A 2D sheet of SnZrBa₂P₂Cl₂ was studied in PBEsol (remark: doubtful), where its ionization energy equals 3.60 eV.
Within PBEsol, the tetragonal Ti₄CN(100) surface (#119) (film thickness 4.2 Å) is found to have a surface formation energy of 2.05 J/m^2.
Within PBEsol, the monoclinic Sn₄Ni₃(110) surface (#12) (film thickness 7.8 Å) is found to have a N(E) within ~0.2 eV of E_F of 0.675 states/eV per atom.
Within PBEsol, a substitutional N impurity at the O site (site 1 of 3) in rhombohedral CoMg₄O₅ (#166) (x_N = 20%) is found to have a cell spin magnetic moment of 0.000 Bohr magnetons and a maximum spin magnetic moment on a single atom of 0.000 Bohr magnetons.
A substitutional Ag impurity at the Ti site in rutile (titanium dioxide) (substituted fraction x = 1/16) was studied in PBE, where its cell length a equals 4.666 Å, its unit-cell edge length c equals 2.971 Å, its average distance from the dopant site to its 6 nearest neighbors equals 2.079 Å and its relative change in volume per atom equals 1.236 %.
Within SevenNet-l3i5 (machine-learned potential), a neutral Sn vacancy (site 1 of 2) in orthorhombic Sn₂Cu₃Ag₃ (#25) (32-atom supercell, -0.75% in-plane biaxial strain, (100)-oriented in the ordered crystal's frame, pure-element reservoirs) (remark: doubtful: it relaxed to a cell whose proportions differ from the given one's by over 8%) is found to have a ΔE_f of 0.84 eV.
the orthorhombic ordered Ta₀.₅Nb₀.₅B(010) surface (#38) (film thickness 6.5 Å) was studied in PBEsol, where its work function Φ equals 4.24 eV.
the orthorhombic WTaSi₄(010) surface (#65) (film thickness 4.0 Å) was studied in PBEsol, where its work function Φ equals 4.47 eV.
A neutral Si vacancy (site 2 of 2) in monoclinic ordered Sn₀.₂Si₀.₃Ge₀.₅ (#5) (cell size N_atoms = 30) was studied in PBEsol, where its average outward breathing displacement of the defect's nearest neighbours equals -0.408 Å and its largest atomic shift in the host crystal equals 0.514 Å.
Within r²SCAN, the (110) surface of Mo (Im-3m) (11.1 Å film) is found to have a work function Φ of 4.50 eV. In experiments on it, the work function is 4.95 eV ((110) face).
the orthorhombic AlScPAs(100) surface (#31) (film thickness 6.1 Å) was studied in PBEsol, where its average nearest-neighbour interatomic distance equals 2.413 Å, its vertical distance between the film's topmost and bottommost nuclei equals 4.669 Å and its shortest interatomic contact equals 2.305 Å.
the monoclinic AlCr₂As(100) surface (#4) (film thickness 14.0 Å) was studied in PBEsol, where its average nearest-neighbour interatomic distance equals 2.372 Å, its vertical distance between the film's topmost and bottommost nuclei equals 13.43 Å and its shortest interatomic contact equals 2.193 Å.
A neutral Ga vacancy (6-fold site) in GaAlO3 (P1) (30-atom cell, from the pure elements) was studied in PBE, where its ΔE_f equals 9.12 eV.
Within rev-vdW-DF2, a sheet of WMoSe2Te2 (Cm) (1 layer) is found to have a ΔH_f of -0.30 eV per atom.
the cubic barium chloride(111) surface (film thickness 8.5 Å) was studied in r²SCAN, where its ionization energy equals 7.41 eV.
Pd substituting for Ni in CoNiCu4 (R-3m) (1 in 4) was studied in SevenNet-0 (machine-learned potential) (remark: doubtful: it relaxed to a cell whose proportions differ from the given one's by over 8%), where its substitution energy E_sub equals -0.59 eV.